Calculated properties

DFT-PBE gives Mn6Rh6NiGa2 in Fd-3m a unit-cell edge length a of 11.99 angstrom.

DFT-PBEsol predicts that SnGe in C2/m (+4.5% biaxial strain in the (010) plane) (remark: without LO-TO splitting) has an ω_max(Γ) of 165 cm⁻¹.

MACE-MPA-0 (machine-learned potential) predicts that TiTa2NbC4 in Cmmm (-1.6% biaxial strain in the (001) plane) has an atomic volume of 10.7 A^3/atom.

revTPSS predicts that WMoGe2Si2 in Cm has a density of states within about 0.4 eV of the Fermi energy of 0.192 states/eV per atom.

PET-OMAD-S (machine-learned potential) gives Ta2MoS8 in Cmmm a bulk modulus K of 94 GPa.

DFT-r2SCAN predicts that V3CN2 in C2/m has a density of states within about 0.4 eV of the Fermi energy of 0.719 states/eV per atom.

r2SCAN+rVV10 predicts that Sn4SiC3 in Pmm2 (at 1 GPa) has a density of states within about 0.2 eV of the Fermi energy of 0.330 states/eV per atom.

DFT-PBEsol gives Sr2Ga3Al5 in P2 a minimum first-shell coordination distance d_min of Ga of 2.522 angstrom and a maximum distance from Ga to its first-shell neighbors of 2.670 angstrom.

rigid-ion Morse (force field) predicts that Mg3ZnO4 in P-43m (-1.5% biaxial strain in the (001) plane) has an atomic volume of 11.9 A^3/atom.

WC gives cubic ReO3 in Pm-3m (+1.5% biaxial strain in the (110) plane, other dimensions held) (remark: doubtful) a density of states within about 0.2 eV of the Fermi energy of 0.226 states/eV per atom.

GFN1-xTB (tight binding) gives Ag5Cl3Br2 in Immm an effective mass of electrons of 0.69 m_0.

MACE-MPA-0 (machine-learned potential) gives CrFeAs2 in P-3m1 (remark: doubtful: it relaxed to a cell whose proportions differ from the given one's by over 8%) an atomic volume of 15.1 A^3/atom.

DFT-PBE predicts that GeSn2N4 in Pm has a computed electronic band gap of 0.33 eV.

PET-OMat-S (machine-learned potential) predicts that TaMoN2 in P-6m2 has a ΔEf of -0.77 eV atom⁻¹.

DFT-PBE gives pyrargyrite (Ag3SbS3) a computed electronic band gap of 0.47 eV. Experimentally, Ag3SbS3 (R3c) has a band gap of 1.8 eV (pyrargyrite).

HSE06@PBE gives a two-dimensional (2D) nanosheet of InGa5Te5Se (remark: doubtful) an E_vac − E_CBM of 3.73 eV.

DFT (LDA) gives In2Cu in Fm-3m (+0.8% uniaxial strain along [001]) (remark: without LO-TO splitting) an ω_max(Γ) of 164 cm⁻¹.

revPBE predicts that Zn2VAsO7 in C2/m has a computed direct band gap of 2.502 eV.

DFT-PBEsol gives NbZrSi2O8 in I-4m2 an atomic volume of 10.7 A^3/atom.

DFT-PBEsol gives TiTaO4 in Pnc2 (on the lattice of ScTaO4) a mean nearest-neighbour distance of 1.984 angstrom and an average distance from the Ti site to its 6 nearest neighbors of 2.061 angstrom.

PET-MAD-S 1.6 (machine-learned potential) gives Cs2AgBiBr6 in Fm-3m (-1.6% biaxial strain in the (001) plane) an E_strained − E_unstrained of 2.682 meV atom⁻¹ and an average in-plane stress (σxx + σyy)/2 (tensile > 0) of -0.794 GPa.

PBEsol0 predicts that Ga2GeSiO7 in Cm (on the lattice of In2GeSiO7) has a computed electronic band gap of 3.64 eV.

DFT-PBE gives wurtzite InSb an atomic volume of 36.1 A^3/atom. As measured, InSb (F-43m) has a volume of 34.12 Å³/atom (diffraction).

LAK gives CrB-type ThRh a ΔEf of -1.03 eV atom⁻¹. As measured, ThRh (Cmcm) has a formation enthalpy of -232.6 kJ/mol, or -1.205 eV/atom (orthorhombic, 298 K).

DFT-PBE predicts that CdMg3O4 in Pm has a computed electronic band gap of 1.68 eV.

DFT-PBE gives CuAl2-type AgIn2 a density of states within about 0.2 eV of the Fermi energy of 0.423 states/eV per atom.

DFT (LDA) gives Ga-III a mean nearest-neighbour distance of 2.877 angstrom, a unit-cell edge length a of 2.877 angstrom, a unit cell dimension c of 4.111 angstrom and an average distance from the Ga site to its 12 nearest neighbors of 2.887 angstrom.

PBE+D4 gives Bi3Te2O in P-3m1 a ΔEf of -0.33 eV atom⁻¹.

SevenNet-0 (machine-learned potential) gives Zr10Al3As3 in P-62m a single-crystal elastic constant C44 of 24.67 GPa, a Hill-averaged Poisson ratio of 0.384, a longitudinal acoustic velocity (polycrystalline average) of 4.758 km s⁻¹, a S-wave velocity of the polycrystalline material of 2.067 km s⁻¹ and a Debye temperature from elastic wave velocities of 254.0 K.

DFT-PBEsol gives HfTiO4 in Pmmm (+4.5% shear strain between [100] and [001]) a hole effective mass (harmonic mean over directions) of 2.279 m_0, an E_strained − E_unstrained of 7.355 meV atom⁻¹ and a tangential stress of 4.588 GPa.

PBEsol+SOC predicts that antifluorite K2Se (+1.5% biaxial strain in the (001) plane) has an effective mass of electrons of 0.32 m_0.

r2SCAN+D3(BJ) gives a two-dimensional (2D) nanosheet of ScInSe2Te a computed direct band gap of 1.424 eV.